According to HSE06, monoclinic Be3SeTe2 (space group Cc) has a calculated minimum direct energy gap of 3.109 eV.

At the HSE06+D3 level, monoclinic C2H5F6N2As (space group P21/c) shows a calculated minimum direct energy gap of 7.659 eV.

At the HSE06 level, orthorhombic Ge4SPoTe2 (space group Fmm2) (+0.8% biaxial strain in the (001) plane) shows a calculated minimum direct energy gap of 0.532 eV, an E_strain of 0.862 meV/atom and an average in-plane stress (tensile positive) of 0.716 GPa.

At the HSE06+D3 level, triclinic C18H12N4 (space group P-1) (at 2 GPa) shows a calculated minimum direct energy gap of 2.117 eV.

At the r²SCAN level, orthorhombic CdBe4S3Te2 (space group Imm2) shows a calculated minimum direct energy gap of 1.746 eV.

At the LC-ωPBE level, trigonal Hf4SnS4Se6 (space group P3m1) (+3% uniaxial strain along [1-100]) shows a calculated minimum direct energy gap of 6.227 eV.

At the HSE06 level, tetragonal CdBe2HgS4 (cadmium beryllium mercury sulfide) (space group I-42m) shows a calculated minimum direct energy gap of 2.681 eV and a harmonic average of the effective mass of holes over crystal directions of 0.422 m0.

According to WC, tetragonal K2SF2Cl4 (space group I4/mmm) (on the lattice of K2SeF2Cl4) has a calculated minimum direct energy gap of 2.370 eV.

According to HSE06, tetragonal FeGaO4 (iron gallium oxide) (space group I41md) (+0.8% biaxial strain in the (001) plane) has a calculated minimum direct energy gap of 1.159 eV and a maximum site-projected spin moment of 2.637 μB.

At the GW (G0W0@HSE06) level, chalcopyrite silver gallium disulfide (+1.6% biaxial strain in the (100) plane) shows a calculated minimum direct energy gap of 2.532 eV. Experiment gives unstrained AgGaS2 (I-42d) a band gap of 2.7 eV (77 K, photoluminescence excitation).

According to LDA, Rb2TiBrCl5 (space group I4mm) (+2.25% uniaxial strain along [110], other dimensions held) has a calculated minimum direct energy gap of 1.805 eV.

At the r²SCAN level, monoclinic BaBiO3 (space group C2/m) (at 12 GPa) shows a calculated minimum direct energy gap of 1.373 eV.

At the LDA level, orthorhombic Ag5PS4Cl2 (space group Amm2) shows a calculated minimum direct energy gap of 1.497 eV.

At the r²SCAN level, a sheet of SnS (on the lattice of SnSe) (remark: doubtful: it relaxed to a cell whose proportions differ from the given one's by over 8%) shows a calculated minimum direct energy gap of 2.277 eV.

At the optB86b-vdW level, monoclinic Nb2Re2S7Te (space group Pm) shows a calculated minimum direct energy gap of 1.154 eV.

At the WC level, tetragonal indium(II) selenide (space group P41212) shows a calculated minimum direct energy gap of 1.441 eV. In experiments on InSe (hexagonal layered), the smallest direct gap is 1.4 eV.